Computed values

Crystal	Symmetry	System	Theory	Mean atomic volume [Å³ per atom]	measured
BaSrHfGeO6	F-43m, cubic	-	SCAN	12.6	-
WReTe4	P21/m, monoclinic	-	rev-vdW-DF2	25.7	-
SiGe	Pmma, orthorhombic	-0.8% uniaxial strain along [001]	GFN1-xTB (tight binding)	23.0	-
Hf2Zr2C3N	R-3m, rhombohedral	-0.5% biaxial strain in the (0001) plane	PBEsol	12.2	-
ZrTiH2	Pmmm, orthorhombic	+3% uniaxial strain along [010]	RPBE	12.0	-
In3Ga2N5	R-3m	-	MACE-MPA-0 (machine-learned potential)	11.7	-
InI3	P21/c, monoclinic	-	PET-MAD-S 1.6+D3(BJ) (machine-learned potential)	42.9	-
NaBiHf2O6	P4mm	-	SevenNet-0 (machine-learned potential)	14.3	-
Hg5Sb	R32, rhombohedral	-	PBEsol	24.1	-
ZrNbF6	Fm-3m, cubic	-1.5% biaxial strain in the (001) plane	PET-OMat-S (machine-learned potential)	18.7	-
TiGe	F-43m	-	LDA	23.1	-
SrPbTi2O6	Pmm2	-1.5% biaxial strain in the (010) plane	PBEsol	11.9	-
alpha-cristobalite SiO2	-	-	non-SCC DFTB (tight binding)	13.5	volume 14.35 Å³/atom (diffraction)
MgCdIn4O8	F-43m	-1% uniaxial strain along [110]	SevenNet-0 (machine-learned potential)	13.9	-
Ti3Hf2C2N3	R3m	+1.2% biaxial strain in the (0001) plane	r2SCAN	10.9	-
nickeline (NiAs)	-	-	r2SCAN	14.1	volume 14.07 Å³/atom (diffraction)